First-principles data

Al5 Pt1 Ta1 Ti1 (#123)
functional: rSCAN
mean density of states in a window of roughly ±0.2 eV centred on E_F: 0.689 states/eV per atom

Al1 Bi1 In3 P3 (#8)
functional: LDA
remark: doubtful: it includes the strain energy of another functional's geometry
enthalpy of formation: -0.14 eV/atom

Al4 Ga1 Sb5 (#82)
functional: GGA-PBEsol
calculated bandgap energy: 1.05 eV
expt.: Al0.8Ga0.2Sb (alloy, F-43m): band gap 1.49 eV (300 K, cast ingot, p-type 8.6e17 to 2.8e18 cm-3, optical)

Al1 Ga1 In4 N6 (#6), +2% axial strain in the [100] direction
functional: GFN1-xTB (tight binding)
mean atomic volume: 15.7 Å³/atom

As1 B2 P1 (#115), 12 GPa
functional: DSH
calculated bandgap energy: 1.76 eV

c-BAs, under biaxial strain of +2% in the (110) plane
functional: GFN1-xTB (tight binding)
remark: without LO-TO splitting
highest optical phonon frequency at Γ: 686 cm^-1
expt.: unstrained BAs (zinc blende, F-43m): highest zone-centre phonon 698 cm⁻¹ (single crystal, 294 K, Raman spectroscopy)

Ca1 F6 W1 (#225)
functional: PET-MAD-S 1.6 (machine-learned potential)
remark: without LO-TO splitting
highest optical phonon frequency at Γ: 660 cm^-1

Be1 Cd1 Hg2 S4 (#8)
functional: r²SCAN
calculated minimum vertical band gap: 0.964 eV

Al5 C3 N1 (#186), under biaxial strain of -2% in the (0001) plane
functional: AK13
relative permittivity ε_r (electronic contribution, averaged over directions): 6.256
directionally averaged long-wavelength refractive index: 2.501

Mo1 Ta2 Zr1 (#123)
functional: LAK
mean density of states in a window of roughly ±0.2 eV centred on E_F: 1.202 states/eV per atom
mean Fermi speed: 3.629 10⁵ m/s

Au2 Br3 I1 Rb6 (#5), lattice parameters set to Cs6Au2IBr3 values
functional: HSE
calculated minimum vertical band gap: 3.692 eV

AlSnSbTe4 (R3m)
functional: r2SCAN+rVV10
mean density of states in a window of roughly ±0.2 eV centred on E_F: 0.084 states/eV per atom